Computed values

When CuLiH₂ (P6₃/mmc, no. 194) is calculated with r2SCAN+D3(BJ), the calculated VBM–CBM gap is 0.18 eV.
We ran MACE-MPA-0+D3(BJ) (machine-learned potential) on wurtzite copper monoiodide (P6₃mc, no. 186) and found that its volume per atom is 26.6 A^3/atom. In the lab, it shows a volume of 28.51 Å³/atom (diffraction).
We ran RPBE+D3 on AlGa₂BN₂As₂ (P3m1, no. 156) and found that its density of states within about 0.2 eV of the Fermi energy is 0.080 states/eV per atom.
When Co₃Ta (R3̄m, no. 166) (at 5 GPa) is calculated with RPBE, the density of states within about 0.4 eV of the Fermi energy is 1.004 states/eV per atom.
We ran GGA-PBE on merenskyite (palladium ditelluride) (+1.2% biaxial strain in the (0001) plane) and found that its calculated VBM–CBM gap is 0.00 eV. When unstrained PdTe2 (P-3m1) is measured, the band gap is 0 eV (a metal, no gap).
When Zr2NbCN2 (Immm) is calculated with PET-MAD-S 1.6 (machine-learned potential), the ΔEf is -1.48 eV atom⁻¹.
We ran GGA-PBE on CdZnTe2 (P3m1) (at 6 GPa) and found that its volume per atom is 28.9 A^3/atom.
When Hf₅SiN₈ (R3̄m, no. 166) is calculated with PET-MAD-S 1.6 (machine-learned potential), the bulk modulus B0 is 216 GPa.
When SnPbO₂ (P4mm, no. 99) (+1.5% uniaxial strain along [110]) is calculated with rev-vdW-DF2, the a is 3.950 angstrom, the lattice constant c is 4.894 angstrom, the density is 7.783 g/cm3, the average nearest-neighbor distance is 2.266 angstrom, the shortest Sn nearest-neighbour distance is 2.233 angstrom and the longest Sn–neighbour distance in the first coordination sphere is 2.233 angstrom.
When Ga3Al3As5Sb (P3m1) (-2% biaxial strain in the (0001) plane) is calculated with r²SCAN (remark: without LO-TO splitting), the highest Γ-point phonon frequency is 388 cm-1.
We ran GGA-PBEsol on ordered LiTa₀.₅Nb₀.₅O₃ (R3̄, no. 148) and found that its CBM effective mass is 0.61 m0.
We ran rev-vdW-DF2 on GeS (Cmcm) and found that its volume per atom is 20.2 A^3/atom. Experiment gives GeS (Pnma) a volume of 20.48 Å³/atom (diffraction).
When Ta₅As₆ (P6₃/mcm, no. 193) is calculated with GGA-PBE (remark: doubtful: it includes the strain energy of another functional's geometry), the ΔEf is -0.19 eV atom⁻¹.
We ran SevenNet-0 (machine-learned potential) on NiPtSi (F4̄3m, no. 216) and found that its shear modulus (VRH average) is 27.56 GPa, its Young's modulus (Voigt–Reuss–Hill average) is 78.73 GPa, its elastic stiffness constant C11 is 212.1 GPa, its elastic stiffness constant C12 is 169.4 GPa, its elastic stiffness constant C44 is 32.68 GPa and its Poisson's ratio from the Hill-averaged bulk and shear moduli is 0.428.
When rock salt lithium chloride (Fm3̄m, no. 225) is calculated with r²SCAN, the density is 2.133 g/cm3, the average nearest-neighbor distance is 2.546 angstrom, the a is 5.092 angstrom and the average Li-site bond length (6 nearest neighbors) is 2.546 angstrom. Experimentally, it has a density of 2.068 g/cm³ (rock salt, 295 K, X-ray density) and a = 5.14 Å (NaCl structure, 298 K).
When ordered Hg₀.₅Zn₀.₅Te (R3m, no. 160) (+2.4% biaxial strain in the (0001) plane, other dimensions held) is calculated with GGA-PBEsol, the average nearest-neighbor distance is 2.716 angstrom, the shortest Te nearest-neighbour distance is 2.650 angstrom and the longest Te–neighbour distance in the first coordination sphere is 2.832 angstrom.
We ran GGA-PBEsol on ScGaO₃ (Cm, no. 8) (on the lattice of GaAlO3) and found that its average nearest-neighbor distance is 1.864 angstrom and its average distance from the Sc site to its first coordination shell is 1.977 angstrom.
When cubic diamond (carbon) (-2% biaxial strain in the (001) plane) is calculated with MEAM (force field), the elastic strain energy is 8.838 meV atom⁻¹ and the avg. in-plane stress (+ = tension) is -12.72 GPa.
We ran r2SCAN+D3(BJ) on ordered W₀.₅Mo₀.₅Se₂ (P6̄m2, no. 187) (-1% biaxial strain in the (0001) plane) and found that its directionally averaged hole effective mass (harmonic mean) is 0.925 m0, its elastic strain energy is 2.907 meV atom⁻¹ and its avg. in-plane stress (+ = tension) is -2.311 GPa.
When TaHf₂SiO₈ (P4̄m2, no. 115) (at 1.5 GPa) is calculated with r²SCAN, the density of states within about 0.4 eV of the Fermi energy is 0.212 states/eV per atom.
We ran GLLB-SC on ZrO₂ (zirconium(IV) oxide) (Pnma, no. 62) and found that its CBM effective mass is 0.91 m0.
When Ni₅B (I4/mmm, no. 139) is calculated with GGA-PBE, the density is 8.032 g/cm3, the average nearest-neighbor distance is 2.078 angstrom, the a is 2.811 angstrom, the lattice constant c is 15.93 angstrom and the average distance from the Ni site to its first coordination shell is 2.298 angstrom.
When ordered Sn₀.₅Ge₀.₅O₂ (Cmmm, no. 65) (-0.5% biaxial strain in the (001) plane) is calculated with GGA-PBEsol, the a is 6.419 angstrom, the b-axis lattice constant is 6.529 angstrom, the lattice constant c is 3.071 angstrom, the density is 6.589 g/cm3, the average nearest-neighbor distance is 1.924 angstrom and the shortest O nearest-neighbour distance is 1.873 angstrom.
When WLa₂Te₆ (R3̄, no. 148) (at 1.5 GPa) is calculated with GGA-PBE, the a is 7.815 angstrom, the lattice constant c is 15.49 angstrom, the density is 7.463 g/cm3, the average nearest-neighbor distance is 2.838 angstrom and the average distance from the Te site to its first coordination shell is 2.725 angstrom.